DFT results

Task: estimate the GW (G0W0 from PBEsol) result for the KBaSb(11-20) surface (space group P63/mmc, no. 194) (8.9-Å-thick slab).
Answer: calculated smallest direct gap 0.877 eV

Task: estimate the HSE06 hybrid DFT result for the SiGe(001) surface (space group Fmmm, no. 69) (14.6 Å film with H-terminated surfaces).
Answer: calculated smallest direct gap 1.154 eV

Experiment gives bulk SrBiO2Cl (Cmcm) a band gap of 3.5 eV (powder).
Task: estimate the r2SCAN meta-GGA result for the SrBiO2Cl(010) surface (space group P21/m, no. 11) (4.2-Å-thick slab).
Answer: calculated smallest direct gap 3.566 eV

Q: What does HLE16 give for the hafnium monosulfide(110) surface (space group I41md, no. 109) (17.9-Å-thick slab) (remark: doubtful: the gap is so narrow that the bands may be crossed or inverted)?
A: The calculated smallest direct gap is 0.179 eV.

Q: What does DFT (PBEsol) give for the CsLiPbSe2(100) surface (space group C2/m, no. 12) (7.6-Å-thick slab)?
A: The calculated smallest direct gap is 1.646 eV.

Q: What does DFT (PBEsol) give for a slab model of the (001) surface of BiF2Cl (approximately 14 Å thick, indexed in the ordered unit cell, with Br on the outermost F sites)?
A: The calculated smallest direct gap is 2.890 eV.

Task: estimate the SCAN result for the germanium ditelluride(110) surface (space group I-42d, no. 122) (12.4-Å-thick slab).
Answer: calculated smallest direct gap 0.483 eV

Task: estimate the HSE06 hybrid DFT result for a (001) film of KNaZnSe2 (about 8 Å thick (on the ordered crystal's own axes), with Te for the outermost Se).
Answer: calculated smallest direct gap 2.780 eV

Task: estimate the HSE06 hybrid DFT result for zinc peroxide (space group Pa-3, no. 205).
Answer: calculated smallest direct gap 4.583 eV

Task: estimate the HSE06 hybrid DFT result for the CsRbBi2S4(100) surface (space group C2, no. 5) (11.8-Å-thick slab).
Answer: calculated smallest direct gap 2.732 eV

Task: estimate the DFT (PBEsol) result for the Ga2Al2NP3(11-20) surface (space group P3m1, no. 156) (7.3-Å-thick slab).
Answer: calculated smallest direct gap 1.766 eV

Task: estimate the HSE06+D3 result for a 2D form of MgGa2Te4 (space group R-3m, no. 166) (2-layer-thick film).
Answer: calculated smallest direct gap 0.792 eV

As measured, bulk Ag2GeS3 (Cmc21) has a smallest direct gap of 2.13 eV (powder, UV-vis diffuse reflectance).
Q: What does HSEsol give for the (010) surface of Ag2GeS3 (space group Cc) (6.0 Å film)?
A: The calculated smallest direct gap is 2.251 eV.

Q: What does HISS+SOC give for the Ca2GeS4(001) surface (space group Fddd, no. 70) (11.3-Å-thick slab)?
A: The calculated smallest direct gap is 3.789 eV.

Task: estimate the vdW-DF2 result for lisiguangite (CuPtBiS3).
Answer: calculated smallest direct gap 0.677 eV

Task: estimate the HSEsol result for a 2D form of hafnium disulfide (space group R-3m, no. 166) (1-layer).
Answer: calculated smallest direct gap 2.899 eV

Task: estimate the HISS+SOC result for the CdZn4S3Te2(010) surface (space group Imm2, no. 44) (6.1-Å-thick slab).
Answer: calculated smallest direct gap 2.012 eV

Q: What does TASK give for a 2D form of Nb2Sn3S6Se4 (space group Cm, no. 8) (2-layer-thick film)?
A: The calculated smallest direct gap is 0.436 eV.

Q: What does revTPSS give for Bi3InTe6 (space group Cmc21, no. 36)?
A: The calculated smallest direct gap is 0.352 eV.

Q: What does HSE06 hybrid DFT give for SrTcO3 (space group C2/m, no. 12)?
A: The calculated smallest direct gap is 1.632 eV.

Task: estimate the WC result for the LaBrI2(001) surface (space group P21/m, no. 11) (22.5-Å-thick slab).
Answer: calculated smallest direct gap 2.656 eV

Task: estimate the r2SCAN meta-GGA result for the RbHgBr3(001) surface (space group C2/m, no. 12) (15.3-Å-thick slab).
Answer: calculated smallest direct gap 2.763 eV

Q: What does DFT-LDA give for SnSSe (space group C2/c, no. 15)?
A: The calculated smallest direct gap is 1.079 eV.

Q: What does HSE06 hybrid DFT give for the Rb2MgHF3(100) surface (space group Immm, no. 71) (8.1-Å-thick slab)?
A: The calculated smallest direct gap is 4.601 eV.